Task: estimate the r²SCANh result for ReLaCaH6 (F-43m).
Answer: formation enthalpy -0.7 eV per atom

Q: What does r²SCAN give for CsBF4 (P4/n)?
A: The formation enthalpy is -3.3 eV per atom.
Experiment gives CsBF4 (Pnma) a formation enthalpy of -1888 kJ/mol (298.15 K, National Bureau of Standards critical evaluation of thermochemical measurements).

Task: estimate the r²SCAN+rVV10 result for BiHF6 (P21).
Answer: formation enthalpy -1.9 eV per atom

Q: What does r²SCAN give for Pt2SrBa3 (P-3m1)?
A: The formation enthalpy is -0.7 eV per atom.

Q: What does r²SCAN+rVV10 give for CsSb4O6I (P6/mmm)?
A: The formation enthalpy is -1.5 eV per atom.

Q: What does r²SCAN give for BiAl3Cd2Ba4K (P-6m2)?
A: The formation enthalpy is -0.4 eV per atom.

Task: estimate the r²SCAN+rVV10 result for Cs2HAsO4·2H2O (P21/c).
Answer: formation enthalpy -1.5 eV per atom

Task: estimate the HSE06 result for PtS (P42/mmc).
Answer: formation enthalpy -0.6 eV per atom
As measured, it has a formation enthalpy of -82.4 kJ/mol (cooperite, 298.15 K).

Task: estimate the PBEsol result for PtLi2P (F-43m).
Answer: formation enthalpy -0.7 eV per atom

Q: What does PBEsol give for Pd2Cu2Zn3Sn (R-3m)?
A: The formation enthalpy is -0.3 eV per atom.

Q: What does r²SCAN+rVV10 give for Sn3SeI2Br2 (P-3m1)?
A: The formation enthalpy is -0.6 eV per atom.

Q: What does r²SCAN+rVV10 give for Si2N2IBr (Pc)?
A: The formation enthalpy is -1.0 eV per atom.

Task: estimate the r²SCAN result for Ti2BC (Cmcm).
Answer: formation enthalpy -0.9 eV per atom

Q: What does r²SCAN+rVV10 give for KHgSbSe3 (P213)?
A: The formation enthalpy is -0.6 eV per atom.

Task: estimate the r²SCAN result for GaF (P4/nmm).
Answer: formation enthalpy -1.6 eV per atom

Task: estimate the r²SCAN result for LiNb2N3 (Immm).
Answer: formation enthalpy -1.2 eV per atom

Q: What does r²SCAN give for LiYTl2 (Fm-3m)?
A: The formation enthalpy is -0.4 eV per atom.

Q: What does HSE06 give for GeSO4 (Pnma)?
A: The formation enthalpy is -1.3 eV per atom.

Q: What does r²SCAN+rVV10 give for HgAg2F4 (P43212)?
A: The formation enthalpy is -1.3 eV per atom.

Q: What does r²SCAN give for TlK2Cl3 (Cmmm)?
A: The formation enthalpy is -1.8 eV per atom.

Q: What does r²SCAN give for LiMgBS3 (P6322)?
A: The formation enthalpy is -1.1 eV per atom.

Task: estimate the r²SCAN+rVV10 result for BiHgCs (Cmcm).
Answer: formation enthalpy -0.3 eV per atom

Task: estimate the r²SCAN result for NbCuS2 (P63/mmc).
Answer: formation enthalpy -0.9 eV per atom

Q: What does r²SCAN+rVV10 give for InNaK2Sb2 (Cmce)?
A: The formation enthalpy is -0.6 eV per atom.

Task: estimate the r²SCAN+rVV10 result for Zr5Os (Pmmn).
Answer: formation enthalpy -0.2 eV per atom

Q: What does PBEsol give for CdSc3N (Pm-3m)?
A: The formation enthalpy is -1.1 eV per atom.

Q: What does r²SCAN+rVV10 give for Mo6KS6 (P-6)?
A: The formation enthalpy is -0.8 eV per atom.

Task: estimate the r²SCAN result for InCsF4 (P4/mmm).
Answer: formation enthalpy -2.9 eV per atom

Task: estimate the r²SCAN+rVV10 result for TaCoSi (Pnma).
Answer: formation enthalpy -0.7 eV per atom

Q: What does r²SCAN give for AgCs3Cl2 (P4/mmm)?
A: The formation enthalpy is -1.5 eV per atom.

Q: What does r²SCAN+D4 give for Mo3W2Se2S8 (P3m1)?
A: The formation enthalpy is -0.9 eV per atom.

Q: What does PBEsol give for ZrO(SO4) (I-4m2)?
A: The formation enthalpy is -2.3 eV per atom.